MACE-MPA-0 (machine-learned potential) run on W2MoCrN4 (P-3m1, No. 164) finished: volume = 9.7 Å³ per atom
MACE-MPA-0+D3(BJ) (machine-learned potential) run on half-Heusler LuNiBi, biaxially strained by -1.5% in the (001) plane finished: volume = 20.7 Å³ per atom
GGA-PBE run on Cs2Ni2Cl3I3 (Cm, No. 8), +0.5% axial strain in the [001] direction finished: volume = 35.1 Å³ per atom
GGA-PBEsol run on PdNiSi (F-43m) finished: volume = 14.1 Å³ per atom
EAM (force field) run on ZrTi (Pm-3m), at 5 GPa finished: volume = 19.3 Å³ per atom
RPBE run on CoNiSi4 (P4/nmm, No. 129) finished: volume = 13.2 Å³ per atom
PET-OMat-S (machine-learned potential) run on SrCuHfO4 (I4mm, No. 107), pressure: 2.5 GPa finished: volume = 12.4 Å³ per atom
revPBE run on TaCu (Pm-3m, No. 221) finished: volume = 15.4 Å³ per atom
GGA-PBEsol run on PtCu3 (R-3m, No. 166) finished: volume = 12.5 Å³ per atom
BLYP run on Sn2GeSeTe2 (P-3m1), -0.8% biaxial strain in the (0001) plane finished: volume = 31.7 Å³ per atom
PET-OMat-S (machine-learned potential) run on Fe9CoPtPd (Pm, No. 6), +0.8% axial strain in the [001] direction finished: volume = 12.6 Å³ per atom
MACE-MPA-0 (machine-learned potential) run on Mg2HgS2Se (P3m1, No. 156) finished: volume = 25.8 Å³ per atom
PET-OMAD-S (machine-learned potential) run on LiMgAs (Pnma, No. 62) finished: volume = 19.5 Å³ per atom
EAM (force field) run on Fe2Co2Pd (I4mm, No. 107), biaxially strained by +0.75% in the (100) plane finished: volume = 12.0 Å³ per atom
GGA-PBEsol run on HgZnSe2 (P3m1, No. 156), -2.4% axial strain in the [1-100] direction finished: volume = 25.3 Å³ per atom
PET-OMAD-S (machine-learned potential) run on GeSi2N4 (Pm, No. 6) finished: volume = 11.1 Å³ per atom
MACE-MPA-0 (machine-learned potential) run on Ga2AlN2As (P3m1, No. 156), +3.6% axial strain in the [11-20] direction finished: volume = 14.6 Å³ per atom
GGA-PBEsol run on Sc2GeSiO7 (Cm) finished: volume = 11.9 Å³ per atom
rigid-ion Morse (force field) run on tetragonal zirconium(IV) oxide, +1% axial strain in the [100] direction (remark: doubtful: this method may have relaxed the cell to another structure than the given one) finished: volume = 11.0 Å³ per atom [experiment: unstrained ZrO2 (P42/nmc): volume 11.13 Å³/atom (diffraction)]
PET-OMAD-S (machine-learned potential) run on PbSiGe2 (P-4m2, No. 115) finished: volume = 25.9 Å³ per atom
PET-MAD-S 1.6 (machine-learned potential) run on AuCuSn2 (P-3m1, No. 164), -1.5% axial strain in the [1-100] direction finished: volume = 20.6 Å³ per atom
r²SCAN run on NbMoO4 (C2/m, No. 12), biaxially strained by -2.4% in the (010) plane finished: volume = 10.9 Å³ per atom
r²SCAN+rVV10 run on tin(II) oxide (SnO) (P63mc, No. 186) finished: volume = 19.7 Å³ per atom [experiment: SnO (P4/nmm): volume 17.46 Å³/atom (diffraction)]
GFN1-xTB (tight binding) run on InGa2P3 (P63mc) finished: volume = 23.5 Å³ per atom